Calculated properties

HfZr2FeCu2Al3 [Amm2, no. 38]
functional: r2SCAN meta-GGA
electric field gradient Vzz at Hf: -13.2 ×10²¹ V/m²
Hf quadrupolar asymmetry parameter ηQ: 0.30
unsigned quadrupole coupling constant (QCC) of Hf: 1076 MHz
max. NQR freq. (Hf): 229 MHz
electric field gradient Vzz at Zr: -4.91 ×10²¹ V/m²
Zr quadrupolar asymmetry parameter ηQ: 0.05

La2Zn4GaSi3 [P-4m2, no. 115]
functional: r2SCAN meta-GGA
average net Bader charge per La atom: 1.49 e
average net Bader charge per Zn atom: -0.08 e
average net Bader charge per Ga atom: -0.34 e
average net Bader charge per Si atom: -0.78 e

Y4GeSbSe2 [P2/m, no. 10]
functional: r²SCAN+rVV10
abs. cross section per particle volume (small sphere in water, 400–700 nm): 14 μm²/μm³
abs. cross section per particle volume (small sphere in water, 700–1350 nm): 8.0 μm²/μm³

SrMg2Al [Cmcm, no. 63]
functional: r2SCAN meta-GGA
bulk resistivity times mean free path along the axis where the product is largest: 32.6 ×10⁻¹⁶ Ω m²

CsAu(SO4)2 [P21/c, no. 14]
functional: r2SCAN meta-GGA
nearest-neighbour S–O distance: 1.43 Å
nearest-neighbour Au–O distance: 2.00 Å
nearest-neighbour Cs–O distance: 3.13 Å

NbRuRhSn [I-4m2, no. 119]
functional: r2SCAN meta-GGA
average net Bader charge per Nb atom: 1.28 e
average net Bader charge per Ru atom: -0.78 e
average net Bader charge per Rh atom: -0.84 e
average net Bader charge per Sn atom: 0.34 e

HgGaAlTe2Se2 [C2]
functional: r²SCAN+rVV10
average net Bader charge per Hg atom: 0.28 e
average net Bader charge per Ga atom: 0.89 e
average net Bader charge per Al atom: 2.10 e
average net Bader charge per Te atom: -0.67 e
average net Bader charge per Se atom: -0.97 e

Na2LiY3Se6 [C2/m, no. 12]
functional: r²SCAN+rVV10
average volume per atom: 24.4 Å³/atom

VMnGa2 [P4/mmm, no. 123]
functional: r2SCAN meta-GGA
lightness in the CIE L*a*b* color space: 73
redness (a*): -1
CIE 1976 b* coordinate: 3
colour coordinate C* (CIELAB): 3

Ba2Cu [I4/mmm, no. 139]
functional: r²SCAN+rVV10
average volume per atom: 39.0 Å³/atom

AgCu2PSe4 [I-42m, no. 121]
functional: r2SCAN meta-GGA
11 component of the elastic stiffness tensor in Voigt notation: 84.4 GPa
12 component of the elastic stiffness tensor in Voigt notation: 57.8 GPa
13 component of the elastic stiffness tensor in Voigt notation: 54.9 GPa
33 component of the elastic stiffness tensor in Voigt notation: 75.5 GPa
44 component of the elastic stiffness tensor in Voigt notation: 23.2 GPa
66 component of the elastic stiffness tensor in Voigt notation: 33.8 GPa

MnAl2O4 [Imma, no. 74]
functional: r²SCAN+U
modulus of elasticity in shear: 105 GPa
E: 270 GPa
Poisson's ratio: 0.28
crystallographic density Dx: 4.16 g/cm3
modulus of hydrostatic compression: 205 GPa
elastic anisotropy index Aᵁ: 0.28
lab value: MnAl2O4 (Fd-3m): shear modulus = 88.7 GPa (single crystal, Brillouin scattering), bulk modulus = 200 GPa (single crystal, Brillouin scattering); MnAl2O4 (galaxite, Fd-3m): density = 4.03 g/cm³

NiZn2Al [P63/mmc, no. 194]
functional: r2SCAN meta-GGA
Fermi-level density of states: 0.23 per eV per atom

Li10N3I [P-6m2]
functional: r2SCAN meta-GGA
density of states effective mass for electrons: 0.42 m_e
NC (300 K): 6.8e+18 cm⁻³
splitting between the lowest and second-lowest conduction bands: 2.16 eV
mh*: 1.9 m_e
valence-band density-of-states effective mass: 2.8 m_e
Nv at 300 K: 1.2e+20 cm⁻³

Na2HgSe2 [I4/mmm, no. 139]
functional: r²SCAN+rVV10
calculated direct gap Eg^dir: 1.77 eV
calculated band-gap energy (incl. SOC): 1.29 eV

IrPtZn5 [P4/mmm, no. 123]
functional: r2SCAN meta-GGA
lightness in the CIE L*a*b* color space: 83
redness (a*): -1
CIE 1976 b* coordinate: 7
colour coordinate C* (CIELAB): 7

Na2LiPuI6 [R3, no. 146]
functional: HSE06 hybrid DFT
calculated energy band gap: 2.73 eV

Zr3Ni2IrZn3 [P-62m, no. 189]
functional: r2SCAN meta-GGA
bulk resistivity times mean free path along the axis where the product is largest: 15.8 ×10⁻¹⁶ Ω m²

LiFeSi2O6 pyroxene [C2/c, no. 15]
functional: HSE06 hybrid DFT
max. abs. magnetic moment per Fe atom (within atomic spheres): 4.02 μ_B
max. abs. magnetic moment per O atom (within atomic spheres): 0.12 μ_B

Tc2O3Cl4 [C2/m]
functional: r²SCAN+rVV10
average Bader volume per Tc atom: 10.7 Å^3
average Bader volume per O atom: 13.3 Å^3
average Bader volume per Cl atom: 29.5 Å^3

Th5Pb4 [P63/mcm]
functional: r2SCAN meta-GGA
11 component of the elastic stiffness tensor in Voigt notation: 140 GPa
12 component of the elastic stiffness tensor in Voigt notation: 56.2 GPa
13 component of the elastic stiffness tensor in Voigt notation: 37.7 GPa
33 component of the elastic stiffness tensor in Voigt notation: 143 GPa
44 component of the elastic stiffness tensor in Voigt notation: 36.0 GPa

La3Cu3Al8 [Immm, no. 71]
functional: r2SCAN meta-GGA
formation energy: -0.39 eV per atom

MgHfRhCu [F-43m, no. 216]
functional: r2SCAN meta-GGA
wavelength of the reflectance dip: 520 nm
reflectivity at the dip wavelength: 34 %

CsBaPuCl6 [P-31c]
functional: r²SCAN+U
depth of the opposite-spin VBM below the overall VBM: 1.97 eV
absolute difference between majority- and minority-spin CBM energies: 1.67 eV

KIn4 [I4/mmm, no. 139]
functional: r2SCAN meta-GGA
intraband plasma frequency: 4.56 eV
rms electron group velocity at EF: 9.78 ×10⁵ m/s
resistivity–mean free path product (ρλ): 24.2 ×10⁻¹⁶ Ω m²
minimum plasma frequency: 2.77 eV
max. plasma freq.: 5.24 eV
electrical resistivity times electron mean free path (ρ·λ) for transport along the best axis: 18.7 ×10⁻¹⁶ Ω m²

La(SO4)Br [C2/m]
functional: r²SCAN + spin-orbit coupling
r2SCAN gap with SOC: 3.22 eV

EuIrGa2 [Cmcm]
functional: r2SCAN meta-GGA
absolute local spin moment on Eu including SOC: 6.66 μ_B
net spin moment with SOC: 6.85 μB per formula unit

MgHf3Zn4 [Pmmm, no. 47]
functional: r2SCAN meta-GGA
average imaginary part of the interband relative permittivity (800–2500 nm): 35

Sc3ZrSn2N2 [P3m1]
functional: r2SCAN meta-GGA
calculated energy band gap: 0.00 eV

WMo2Te4Se2 [P3m1]
functional: r²SCAN+rVV10 shifted to the HSE06 gap
calculated onset energy in excess of the band gap Eg: 0.88 eV
lowest photon energy with direct absorption coefficient α_dir ≥ 10 μm⁻¹: 1.66 eV
coefficient of direct absorption for 589 nm light: 30 per μm
ideal solar conversion efficiency of a 0.5 micron thick PV cell without phonon-assisted absorption: 7.1 %

BaSr6Ca8 [R-3]
functional: r2SCAN meta-GGA
occupation n_5p per Ba atom: 6.0
occupied Ba 5p band centre relative to EF: -14.55 eV

Y4C2TeS [P-6m2, no. 187]
functional: r2SCAN meta-GGA
Im ε_inter at ħω = 0.5 eV: 2.2
Im ε_inter at ħω = 0.75 eV: 2.5
Im ε_inter at ħω = 1 eV: 5.0
Im ε_inter at ħω = 1.25 eV: 6.6
Im ε_inter at ħω = 1.5 eV: 6.6
Im ε_inter at ħω = 2 eV: 6.2